{"compound": "La2Fe2O3S2", "space_group": "I4/mmm", "method": "r2SCAN+rVV10", "density of states within about 0.2 eV of the Fermi level [states/eV per atom]": 0.249, "spin polarisation near the Fermi level [%]": -99.19, "largest spin moment on one atom [μB]": 3.430, "measured": "ordered moment 3.3 μB (anti-Sr2MnO2Mn2Sb2 type, tetragonal, for Fe, 1.8 K, neutron powder diffraction)"}
{"compound": "TaZr₂N₃", "space_group": "Immm", "system": "in the Zr₂VN₃ lattice", "method": "revTPSS", "density of states within about 0.2 eV of the Fermi level [states/eV per atom]": 0.349}
{"compound": "MnFe2Si", "space_group": "Fm-3m", "method": "WC", "density of states within about 0.2 eV of the Fermi level [states/eV per atom]": 0.999, "mean Fermi velocity [10⁵ m/s]": 1.345, "spin polarisation near the Fermi level [%]": 98.21, "largest spin moment on one atom [μB]": 2.337}
{"compound": "Al₂Pd", "space_group": "Fm3̄m", "system": "(001) in-plane biaxial strain of +1.2%", "method": "r2SCAN", "density of states within about 0.2 eV of the Fermi level [states/eV per atom]": 0.370, "mean Fermi velocity [10⁵ m/s]": 11.01, "energy relative to the unstrained cell [meV/atom]": 2.410, "mean in-plane stress, positive in tension [GPa]": 1.834}
{"compound": "rutile IrO₂", "system": "applied [100]–[001] shear of +3.38%", "method": "r2SCAN", "density of states within about 0.2 eV of the Fermi level [states/eV per atom]": 0.481, "energy relative to the unstrained cell [meV/atom]": 4.404, "shear stress [GPa]": 3.937}
{"compound": "RhCoTa", "space_group": "C2/m", "system": "under biaxial strain of -1.5% in the (001) plane, other dimensions fixed", "method": "HSE06", "density of states within about 0.2 eV of the Fermi level [states/eV per atom]": 0.403, "energy relative to the unstrained cell [meV/atom]": 12.77, "mean in-plane stress, positive in tension [GPa]": -10.37}
{"compound": "SnGe4", "space_group": "R3m", "system": "+1.6% uniaxial strain along [0001]", "method": "HSE06", "density of states within about 0.2 eV of the Fermi level [states/eV per atom]": 0.021, "energy relative to the unstrained cell [meV/atom]": 2.631, "uniaxial stress, positive in tension [GPa]": 2.056}
{"compound": "NiCrBaAs₂", "space_group": "I4̄m2", "system": "at 16 gigapascals", "method": "PBEsol+SOC", "density of states within about 0.2 eV of the Fermi level [states/eV per atom]": 0.517, "largest spin moment on one atom [μB]": 1.897, "largest orbital moment on one atom, in size [μB]": 0.015}
{"compound": "Al₃PtCu₂", "space_group": "Cmmm", "method": "LDA", "density of states within about 0.2 eV of the Fermi level [states/eV per atom]": 0.261}
{"compound": "Ti2IrGe5", "space_group": "C222", "method": "TM", "density of states within about 0.2 eV of the Fermi level [states/eV per atom]": 0.495}
{"compound": "FeGeN₂", "space_group": "P6₃/mmc", "method": "r2SCAN", "density of states within about 0.2 eV of the Fermi level [states/eV per atom]": 0.443, "spin polarisation near the Fermi level [%]": -30.74, "shear modulus (Hill average) [GPa]": 111.0, "Young's modulus (Hill average) [GPa]": 271.7, "elastic constant C11 [GPa]": 247.2, "elastic constant C12 [GPa]": 42.99}
{"compound": "PtZnIn", "space_group": "F-43m", "method": "r2SCAN", "density of states within about 0.2 eV of the Fermi level [states/eV per atom]": 0.382, "mean Fermi velocity [10⁵ m/s]": 10.67, "Drude plasma energy (mean over directions) [eV]": 7.964, "resistivity times mean free path, ρλ (mean over directions) [10⁻¹⁶ Ω m²]": 9.018}
{"compound": "D022 TaAl3", "space_group": "I4/mmm", "system": "-1.5% biaxial strain in the (100) plane", "method": "vdW-DF3-opt2", "density of states within about 0.2 eV of the Fermi level [states/eV per atom]": 0.163, "mean Fermi velocity [10⁵ m/s]": 3.281, "energy relative to the unstrained cell [meV/atom]": 6.351, "mean in-plane stress, positive in tension [GPa]": -4.414}
{"compound": "Al₃BaSi", "space_group": "I4mm", "method": "HSE06", "density of states within about 0.2 eV of the Fermi level [states/eV per atom]": 0.297}
{"compound": "Ti₅Ta₃", "space_group": "P4/mmm", "method": "r2SCAN+D3(BJ)+SOC", "density of states within about 0.2 eV of the Fermi level [states/eV per atom]": 1.874}
{"compound": "Ni₂LaAs₂", "space_group": "I4/mmm", "system": "(001) in-plane biaxial strain of -0.75%", "method": "BLYP", "density of states within about 0.2 eV of the Fermi level [states/eV per atom]": 0.559}